Calculated properties

formula & space group & case & theory & remark & result & experiment \\
\hline
Li2BeSiSe4 & I-4 & Zn substituting for Li (site 1 of 2), 25% Zn & DFT-PBEsol & - & calculated largest E$_{g}$ near the Fermi energy 2.277 eV; calculated energy separation between the highest filled and lowest empty states 0.000 eV & - \\
Na3Ba3AsSb2 & P-62m & neutral Ba-on-Na antisite, 27-atom cell & DFT-HSE06 & - & calculated largest E$_{g}$ near the Fermi energy 1.192 eV; calculated energy separation between the highest filled and lowest empty states 0.000 eV & - \\
In$_{2}$Ga$_{5}$Sb$_{7}$ & No. 119 & Al substituting for Ga (site 2 of 3), site fraction 1/10 & DFT-HSE06 & - & calculated largest E$_{g}$ near the Fermi energy 0.562 eV; calculated energy separation between the highest filled and lowest empty states 0.562 eV & - \\
4H-SnS$_{2}$ & No. 186 & Mo substituting for Sn, site fraction 1/8 & PBE0 & doubtful: the moment doesn't fit the electron count, so bands are partly filled on this k-mesh & calculated largest E$_{g}$ near the Fermi energy 0.318 eV; calculated energy separation between the highest filled and lowest empty states 0.000 eV; net μ$_{spin}$ per cell 1 μB; largest local magnetic moment (spin contribution) 0.931 μB & undoped SnS2 (4-layer polytype, P63mc): band gap = 2.22 eV (optical absorption) \\
Cd3O2S & Cc & - & DFT-HSE06 & - & calculated largest E$_{g}$ near the Fermi energy 1.149 eV; calculated energy separation between the highest filled and lowest empty states 1.149 eV & - \\
Dion–Jacobson layered perovskite Nb$_2$BiCsO$_7$ & - & - & DFT-HSE06 & - & calculated largest E$_{g}$ near the Fermi energy 3.963 eV; calculated energy separation between the highest filled and lowest empty states 3.963 eV & - \\
Zn$_{2}$SiO$_{4}$-V & No. 74 & Sn substituting for Si, site fraction 1/4 & DFT (LDA) & - & calculated largest E$_{g}$ near the Fermi energy 1.672 eV; calculated energy separation between the highest filled and lowest empty states 1.672 eV & undoped Zn2SiO4 (willemite, R-3): band gap = 5.4 eV \\
RaSrHfSnO$_{6}$ & No. 216 & - & DFT-HSE06 & - & calculated largest E$_{g}$ near the Fermi energy 5.560 eV; calculated energy separation between the highest filled and lowest empty states 5.560 eV & - \\
M'-LuTaO$_{4}$ & No. 13 & - & SCAN0 & - & calculated largest E$_{g}$ near the Fermi energy 6.740 eV; calculated energy separation between the highest filled and lowest empty states 6.740 eV & - \\
HgZn3S3Se & R3m & neutral Se vacancy, 32-atom cell & DFT-PBEsol & - & calculated largest E$_{g}$ near the Fermi energy 0.995 eV; calculated energy separation between the highest filled and lowest empty states 0.995 eV & - \\
MgV$_{2}$ZrO$_{6}$ & No. 146 & - & HSEsol & doubtful & calculated largest E$_{g}$ near the Fermi energy 2.049 eV & - \\
Tl$_{5}$F$_{3}$Br$_{2}$ & No. 12 & O substituting for F (4-fold site), site fraction 1/9 & DSH & doubtful & calculated largest E$_{g}$ near the Fermi energy 1.957 eV & - \\
Hf$_{3}$Sn$_{2}$S$_{2}$Se$_{8}$ & No. 164 & Pb substituting for Sn, site fraction 1/6 & HISS & doubtful & calculated largest E$_{g}$ near the Fermi energy 0.744 eV & - \\
AgZn$_{2}$AlSe$_{4}$ & No. 121 & As substituting for Se, site fraction 1/16 & DFT-HSE06 & - & calculated largest E$_{g}$ near the Fermi energy 1.632 eV; calculated energy separation between the highest filled and lowest empty states 0.000 eV & - \\
Ag$_{3}$SbF$_{12}$ & No. 2 & - & r²SCAN+rVV10 & - & calculated largest E$_{g}$ near the Fermi energy 1.882 eV; calculated energy separation between the highest filled and lowest empty states 0.000 eV & - \\
K2TlCl3 & Immm & neutral Tl-on-K antisite, 30-atom cell & r²SCAN+rVV10 & - & calculated largest E$_{g}$ near the Fermi energy 4.045 eV; calculated energy separation between the highest filled and lowest empty states 4.045 eV & - \\
Cu3N & Pm-3m & Mn substituting for Cu, 1 in 24 & DFT-HSE06 & doubtful: the moment doesn't fit the electron count, so bands are partly filled on this k-mesh & calculated largest E$_{g}$ near the Fermi energy 0.368 eV; calculated energy separation between the highest filled and lowest empty states 0.000 eV; net μ$_{spin}$ per cell 4.5 μB; largest local magnetic moment (spin contribution) 3.803 μB & undoped Cu3N (anti-ReO3, Pm-3m): optical gap = 1.92 eV (UV-vis absorption) \\
MgZn$_{3}$O$_{4}$ & No. 12 & Ni substituting for Zn (site 2 of 2), with 16.7% nickel & DFT-HSE06 & - & calculated largest E$_{g}$ near the Fermi energy 2.474 eV; calculated energy separation between the highest filled and lowest empty states 2.474 eV; net μ$_{spin}$ per cell 2 μB; largest local magnetic moment (spin contribution) 1.740 μB & MgZn3O4 (alloy, P63mc): band gap = 3.83 eV (film, optical absorption) \\
VFe4AlSi2 & R-3m & Ta substituting for V, 1 in 4 & DFT-HSE06 & - & calculated largest E$_{g}$ near the Fermi energy 1.437 eV; calculated energy separation between the highest filled and lowest empty states 1.437 eV & - \\
chalcopyrite MgSiP$_{2}$ & - & Ga substituting for Si, site fraction 1/16 & DFT-PBEsol & - & calculated largest E$_{g}$ near the Fermi energy 1.106 eV; calculated energy separation between the highest filled and lowest empty states 0.000 eV & undoped MgSiP2 (chalcopyrite, I-42d): band gap = 2.03 eV (298 K, pseudodirect, E perpendicular to c, photoconductivity) \\
Rb$_{2}$LiAlF$_{6}$ & No. 164 & Si substituting for Al, site fraction 1/6 & sX-LDA & - & calculated largest E$_{g}$ near the Fermi energy 8.924 eV; net μ$_{spin}$ per cell 1 μB; largest local magnetic moment (spin contribution) 0.016 μB & - \\
Al$_{4}$PAsSb$_{2}$ & No. 82 & Cd substituting for Al, site fraction 1/16 & MS0 & - & calculated largest E$_{g}$ near the Fermi energy 1.399 eV; calculated energy separation between the highest filled and lowest empty states 0.000 eV & - \\
AgC$_{6}$F$_{5}$ & No. 63 & B substituting for C (site 1 of 4), with 8.33% boron & r²SCAN+rVV10 & - & calculated largest E$_{g}$ near the Fermi energy 1.901 eV; calculated energy separation between the highest filled and lowest empty states 0.316 eV & - \\
CsRbIn$_{2}$O$_{2}$ & No. 8 & neutral H interstitial, periodic cell with 36 atoms & DSH & - & calculated largest E$_{g}$ near the Fermi energy 1.376 eV; calculated energy separation between the highest filled and lowest empty states 1.376 eV; net μ$_{spin}$ per cell 1 μB; largest local magnetic moment (spin contribution) 0.121 μB & - \\